First-principles data

DFT (r2SCAN) predicts that a neutral vacant Cu site (VCu) in Au3CuY2Ca2Si4 (space group No. 164) (Cu-rich) has a defect formation energy of 1.63 eV.
DFT-PBEsol gives ZnCu6Na4P16 (space group No. 217) a density of 3.78 g/cm³, an energy above competing phases of 101 meV/atom and a states at Fermi level of 0.34 per eV per atom.
r2SCAN+rVV10 predicts that HgAgOF (space group No. 63) has a density of 8.96 g/cm³, an energy above competing phases of 28 meV/atom, a cohesive energy of 2.71 eV/atom and a states at Fermi level of 0.05 per eV per atom.
DFT (r2SCAN) gives Zn2Ni4FeB2As (space group No. 127) an energy of formation of -0.15 eV/atom.
DFT (r2SCAN) predicts that ordered Mg0.5Zn0.5O (space group No. 129) has a hole self-trapping energy of 0.09 eV and a depth of the self-trapped hole's level of 1.33 eV.
DFT (r2SCAN) gives Ba4Nb9HO16 (space group P4/nmm) a shear modulus of 100 GPa and a Young's modulus of 254 GPa.
DFT (r2SCAN) gives Sr2Mg2As2Se (space group R-3m) a volume of 26.7 Å³/atom.
r2SCAN+rVV10 gives the (100) La3PbSb4Se4S8 surface (space group No. 6) a surface energy of 0.42 J/m2.
MS2 gives Be5CuZr3 (space group No. 189) a net moment of 0.00 μB/atom.
hybrid DFT (HSE06) gives MoNbLiO6 (space group No. 113) a theoretical least direct gap of 3.57 eV and a theoretical band gap with spin-orbit coupling of 3.46 eV.
DFT (r2SCAN) gives B5C6N5 (space group No. 9) an electronic permittivity by r2SCAN of 7.02.
DFT (r2SCAN) gives Si2AsH4 (space group No. 148) an electronic permittivity by r2SCAN of 3.64.
DFT (r2SCAN) predicts that BiGa8As7 (space group No. 216) has a volume of 23.8 Å³/atom.
DFT (r2SCAN) predicts that TiHfPbBaO6 (space group No. 160) has a shear modulus of 77 GPa and a Young's modulus of 195 GPa.
DFT (r2SCAN) gives the (150) surface of TaNbAuN (space group Cmcm) a surface energy of 1.82 J/m2.
DFT (r2SCAN) gives NbBiO4 (space group No. 2) a volume of 13.8 Å³/atom. In experiments on it, the volume is 13.55 Å³/atom (diffraction).